First-principles data

1. wurtzite ZnO (space group P63mc), (10-10) surface, 8.5 Å film: PBE0@PBE ionization potential (IP) 7.76 eV [experiment: ionisation energy = 7.82 eV ((10-10) face)]
2. cadmium metaarsenate (CdAs2O6) (space group P-31m), (11-20) facet, 9.8 Å slab: HSE06@PBE ionization potential (IP) 8.90 eV
3. Cd2Hg3Se2Te3 (space group Imm2), (100) surface, 9.0 Å film: PBEsol ionization potential (IP) 5.08 eV
4. Li2SiO3 (space group Cmc21), (110) surface, 4.7 Å film: r2SCAN ionization potential (IP) 5.90 eV